Simulation summary

Task: estimate the HSE06 result for Ca4Sb2Te [No. 122].
Answer: calculated minimum direct band gap 2.10 eV

Task: estimate the HSE06 result for Cu2CdSnSe2S2 [C2].
Answer: calculated minimum direct band gap 0.95 eV, ρ 5.21 g/cm3 and E_hull (compound itself excluded from the hull) 3 meV per atom

Task: estimate the HSE06 result for BaSiO3 [P-1].
Answer: calculated minimum direct band gap 5.94 eV

Experiment gives GaAl2N3 (alloy, P63mc) a band gap of 4.87 eV (film, optical transmittance and reflectance).
Q: What does HSE06 give for GaAl2N3 [No. 36]?
A: The calculated minimum direct band gap is 4.78 eV.

Task: estimate the HSE06 result for ordered CdTe0.75Se0.25 [No. 25].
Answer: calculated minimum direct band gap 1.39 eV and calculated E_gap with SO coupling 1.15 eV

Task: estimate the HSE06 result for La(CN2)F [No. 63].
Answer: calculated minimum direct band gap 3.90 eV

Task: estimate the HSE06 result for Cd2SiO4 (cadmium orthosilicate) [No. 148].
Answer: calculated minimum direct band gap 3.45 eV, calculated E_gap with SO coupling 3.45 eV, ρ 4.87 g/cm3 and E_hull (compound itself excluded from the hull) 28 meV per atom

When Sr2SnO4 (Cmce) is measured, the optical gap is 4.6 eV (roughly, at an unstated temperature, by optical absorption).
Q: What does HSE06 give for Sr2SnO4 (strontium orthostannate) [No. 138]?
A: The calculated minimum direct band gap is 4.57 eV.